First-principles data

Formula & Space group & Case & experiment & Method & Theoretical smallest direct gap [eV] \\
\hline
cubic AsB & - & under 10 GPa & AsB (F-43m) at ambient pressure: smallest direct gap = 4.12 eV (298 K, ellipsometry) & GW (G0W0 from PBE) & 4.200 \\
berndtite (S2Sn) & P-3m1 & +1.5% biaxial strain parallel to (0001), zero out-of-plane strain & unstrained S2Sn (P-3m1): smallest direct gap = 2.88 eV (optical measurement) & HSE06@PBE & 2.237 \\
InAlP2 & P-4m2 & - & Al0.5In0.5P (alloy, F-43m): smallest direct gap = 2.61 eV (film, 6e+17 carriers per cm³, p-type cladding layer in laser structure, photoreflectance) & GLLB-SC & 2.892 \\
B1 FK & - & (001) plane strained biaxially by -1.5% & unstrained FK (Fm-3m): band gap = 11.0 eV & GW (G0W0 from PBE) & 9.913 \\
Li3Sb & Fm-3m & - & Li3Sb (Fm-3m): smallest direct gap = 3.1 eV (film, optical) & DFT (r2SCAN) & 3.168 \\
perovskite F3KMg & Pm-3m & (001) plane strained biaxially by +2.4% & - & hybrid DFT (HSE06) & 9.544 \\
Cl6Cs2Pb & Fm-3m & (001) plane strained biaxially by +1.2% & - & hybrid DFT (HSE06) & 2.550 \\
AlAsBN & R3m & - & - & revPBE & 0.562 \\
O3SbTl & R-3 & - & - & HSE06@PBE & 3.266 \\
rutile O2Sn & - & - & band gap = 3.6 eV (bulk) & vdW-DF-cx & 0.240 \\
spinel In2MgS4 & - & - & - & DFT (LDA) & 1.601 \\
ordered Mg0.5Zn0.5O & P-4m2 & (100) plane strained biaxially by -1.6% & Mg0.5Zn0.5O (alloy, P63mc): band gap = 4.5 eV (film) & HSE06@PBE & 3.756 \\